Calculated properties

| formula | space group | case | method | remark | result | measured |
|---|---|---|---|---|---|---|
| CsH2PO3Te | #8 | - | DFT-PBEsol | doubtful | orientationally averaged effective hole mass (harmonic average) 1.758 m_e | - |
| GaP | #166 | - | DFT-PBE | - | calculated lowest direct bandgap 1.135 eV | GaP (F-43m): smallest direct gap = 2.74 eV |
| MgZnO2 | P-4m2 | -1.2% biaxial strain in the (001) plane | GW (G0W0 from PBE) | - | calculated E_gap 3.6 eV | MgZnO2 (alloy, P63mc): band gap = 4.5 eV (film) |
| Fe2MgO4 | #141 | uniaxial strain ∥ [100]: -0.8% | DFT-HSE06 | - | highest spin moment of any atom 4.216 μ_B | Fe2MgO4 (spinel, Fd-3m): ordered moment = 3.89 μB (for Fe, Fe3+ on tetrahedral A site, 14 mol% Mg on A sites, neutron diffraction) |
| Sc2GaInN4 | #82 | under 10 GPa | DFT-PBEsol | - | cell volume per atom 13 Å³ per atom | - |
| ZrHf3O8 | #1 | P1-ordered, unlike-pair fraction 41% | MACE-MPA-0 (machine-learned potential) | - | ΔE_f -3.7 eV/atom | - |
| NbFeTe4 | #10 | under 3 GPa | r2SCAN+rVV10 | - | net magnetization 0.4 Bohr magnetons per atom | - |
| VYO3 | #74 | uniaxial strain ∥ [010]: -2% | DFT-PBE | - | net magnetization 0.4 Bohr magnetons per atom | - |